Calculated properties

According to r2SCAN, Nb₄VB₆ in Cmmm, no. 65 has a volume of 10.5 Å³/atom.

At the M06-SX level, Sr2BaPBi in P4/mmm shows a volume of 40.8 Å³/atom.

According to LDA, Ba₃SrMg₄ in P4/mmm, no. 123 (-1.5% uniaxial strain along [001]) has a volume of 36.1 Å³/atom.

According to N12, ErNiAs in F4̄3m, no. 216 has a volume of 18.0 Å³/atom.

At the PET-OMat-S (machine-learned potential) level, SrFeAlSe₄ in P4/nbm, no. 125 (at 2 GPa) shows a volume of 25.7 Å³/atom.

At the PBEsol level, Ta₃Si₅C₈ in P3m1, no. 156 shows a volume of 11.8 Å³/atom.

At the LDA level, TaWB in P4/mbm, no. 127 shows a volume of 12.5 Å³/atom.

At the PBEsol level, BaMoF₆ in R3̄, no. 148 shows a volume of 22.9 Å³/atom.

According to r2SCAN, NbMoPt6 in P4/mmm has a volume of 15.6 Å³/atom.

At the PET-OMat-S (machine-learned potential) level, CdZn₆Se₇ in R3m, no. 160 (+1.5% biaxial strain in the (0001) plane) shows a volume of 25.0 Å³/atom.

At the MACE-MPA-0 (machine-learned potential) level, Sc2FeSn4Ge2 in I4/mmm shows a volume of 21.7 Å³/atom.

According to r2SCAN, In2CdTe2 in P21/m has a volume of 31.4 Å³/atom.

According to r2SCAN, Zn6Hg2S6TeSe in Imm2 has a volume of 22.5 Å³/atom.

In experiments on unstrained Ag5SbS4 (Cmc21), the volume is 20.87 Å³/atom (diffraction). At the SOGGA level, Ag₅SbS₄ in C2/m, no. 12 (+2% uniaxial strain along [100]) shows a volume of 18.9 Å³/atom.

According to MACE-MPA-0 (machine-learned potential), Mn₅In in Cmmm, no. 65 (-1% uniaxial strain along [010]) has a volume of 13.1 Å³/atom.

At the MS2 level, Sc₂ZrPd in P4/mmm, no. 123 shows a volume of 20.6 Å³/atom.